Calculated properties

According to DFT (PBEsol), ordered Fe2Ga0.5Al2.5 (space group P4/mmm) (AFM stacking of FM (110) layers) has a volume per atom of 12 Å^3/atom. At the DFT (PBEsol) level, RuZn7 (space group Fm-3m) (-1% axial strain in the [001] direction) shows a volume per atom of 14 Å^3/atom. At the DFT (r2SCAN) level, In3B2Sb5 (space group C2/m) shows a volume per atom of 25 Å^3/atom. At the hybrid DFT (HSE06) level, MgIn2Se2Te2 (space group C2) (-3.6% biaxial strain in the (001) plane) shows a volume per atom of 31 Å^3/atom. According to MACE-MPA-0 (machine-learned potential), CoInSn (space group P4mm) (at 4 GPa) has a volume per atom of 18 Å^3/atom. According to AM05, Ti3PtO (space group Pm-3m) (remark: doubtful) has a volume per atom of 13 Å^3/atom. According to DFT (PBEsol), PtCuGaCd (space group F-43m) has a volume per atom of 15 Å^3/atom. According to DFT (PBEsol), Zn2HgTe3 (space group P1) (+2.4% uniaxial strain along [001]) has a volume per atom of 27 Å^3/atom. At the hybrid DFT (HSE06) level, wurtz-stannite Cu2ZnGeSe4 shows a volume per atom of 22 Å^3/atom. Experimentally, Cu2ZnGeSe4 (I-42m) has a volume of 21.73 Å³/atom (diffraction). At the BEEF-vdW level, Sc4Sb2GeP (space group P-3m1) shows a volume per atom of 23 Å^3/atom. According to PET-OMat-S (machine-learned potential), Ti3Si (space group Cmcm) has a volume per atom of 16 Å^3/atom. At the DFT (r2SCAN) level, CdHgMn2S4 (space group I-42m) shows a volume per atom of 24 Å^3/atom. At the DFT (PBEsol) level, Cu4Al (space group P213) (+2% biaxial strain in the (110) plane) shows a volume per atom of 12 Å^3/atom. According to Tersoff (force field), Si (space group P43212) has a volume per atom of 19 Å^3/atom. When Si (Fd-3m) is measured, the volume is 20.02 Å³/atom (298 K, diffraction). At the hybrid DFT (HSE06) level, CuFeCl3Br (space group P1) shows a volume per atom of 30 Å^3/atom. According to DFT (PBEsol), Ti9Cd3CN2 (space group P-3m1) has a volume per atom of 14 Å^3/atom. At the SevenNet-0 (machine-learned potential) level, Pd2Cu7Sn3 (space group P3m1) shows a volume per atom of 15 Å^3/atom. According to optB88-vdW, LaLuCl2Br4 (space group C2) has a volume per atom of 34 Å^3/atom. At the MACE-MPA-0 (machine-learned potential) level, Sc3TlO (space group Pm-3m) shows a volume per atom of 18 Å^3/atom. According to rVV10, Hf6CoSe2 (space group P-62m) has a volume per atom of 19 Å^3/atom. At the optPBE-vdW level, Y3Cu4Al2 (space group C2/m) shows a volume per atom of 19 Å^3/atom. At the DFT (PBEsol) level, Li2Ta2SeS3 (space group P3m1) shows a volume per atom of 16 Å^3/atom. At the PET-OMAD-S (machine-learned potential) level, CoIr3Ge2 (space group P-6m2) shows a volume per atom of 13 Å^3/atom. According to PET-MAD-S 1.6 (machine-learned potential), CaAgAsS4 (space group C2) has a volume per atom of 26 Å^3/atom. At the MACE-MPA-0 (machine-learned potential) level, ThSnTe3 (space group P21/m) shows a volume per atom of 35 Å^3/atom. According to hybrid DFT (HSE06), Ta5Al (space group C2/m) (under 6 GPa) has a volume per atom of 17 Å^3/atom. At the DFT (r2SCAN) level, Mn5NiCu4 (space group P3m1) (remark: not the ground state; doubtful) shows a volume per atom of 13 Å^3/atom. According to r2SCAN+D3(BJ), TlOCl (space group Pmmn) has a volume per atom of 21 Å^3/atom. According to hybrid DFT (HSE06), InAg2Sn4 (space group C2/m) has a volume per atom of 25 Å^3/atom. At the DFT (PBEsol) level, Pd8Mn (space group I4/mmm) (spins alternating (101) planes) shows a volume per atom of 14 Å^3/atom. At the HSE06+D3 level, C18H10S4 (space group P-1) (under 4 GPa) shows a volume per atom of 10 Å^3/atom. At the DFT (r2SCAN) level, SrMoF6 (space group R-3) shows a volume per atom of 21 Å^3/atom.